ordered Ga<sub>0.75</sub>Al<sub>0.25</sub>N [P3m1] / GFN1-xTB (tight binding) / cell volume per atom 12.8 A^3/atom
Bi<sub>5</sub>SbTe<sub>6</sub> [P3m1], (0001) biaxial strain, ε = +0.75% / PBE+D3(BJ) / cell volume per atom 33.4 A^3/atom
ScPb<sub>2</sub>NbO<sub>6</sub> [Amm2] / DFT (r2SCAN) / cell volume per atom 14.0 A^3/atom
Ge<sub>2</sub>Au<sub>2</sub>Te<sub>5</sub> [P-3m1] / r2SCAN+rVV10 / cell volume per atom 25.2 A^3/atom
Ca3GeAs [Pm-3m] / SevenNet-0 (machine-learned potential) / cell volume per atom 33.6 A^3/atom
magnetite (ferroferric oxide) [Fd-3m] / DFT (PBEsol) / cell volume per atom 10.1 A^3/atom [measured: volume 10.53 Å³/atom (10 K, diffraction)]
rock salt sodium bromide [Fm-3m] / PET-MAD-S 1.6 (machine-learned potential) / cell volume per atom 26.3 A^3/atom [measured: volume 26.65 Å³/atom (305 K, diffraction)]
Ta<sub>3</sub>TiSi<sub>8</sub> [C222], under uniaxial strain of +1.2% in the [010] direction / MACE-MPA-0 (machine-learned potential) / cell volume per atom 14.5 A^3/atom
MnFeAlAs [P2<sub>1</sub>], under uniaxial strain of +2% in the [100] direction / PET-OMat-S (machine-learned potential) / cell volume per atom 13.2 A^3/atom
AlGaMgO<sub>4</sub> [R3m] / DFT (r2SCAN) / cell volume per atom 10.3 A^3/atom
Rh<sub>5</sub>B<sub>4</sub> [P6<sub>3</sub>/mmc], (10-10) biaxial strain, ε = +1.2% / PET-MAD-S 1.6 (machine-learned potential) / cell volume per atom 10.9 A^3/atom [measured: unstrained Rh5B4 (P63/mmc): volume 10.72 Å³/atom (diffraction)]
ordered W<sub>0.75</sub>Mo<sub>0.25</sub>Se<sub>2</sub> [Pmm2], (010) biaxial strain, ε = -0.75% / PBE+D3(BJ) / cell volume per atom 19.5 A^3/atom
PtNiGeSi [Pm], +3% biaxial strain in the (001) plane / DFT (PBE) / cell volume per atom 15.0 A^3/atom
MgCd<sub>2</sub>Zn<sub>3</sub>Se<sub>6</sub> [P31m], under uniaxial strain of +1.2% in the [1-100] direction / PET-OMAD-S+D3(BJ) (machine-learned potential) / cell volume per atom 24.1 A^3/atom
Si2CSn [Pmm2] / optB88-vdW / cell volume per atom 17.9 A^3/atom
cassiterite (tin dioxide) / DFT (PBE) / cell volume per atom 12.8 A^3/atom [measured: volume 11.92 Å³/atom (diffraction)]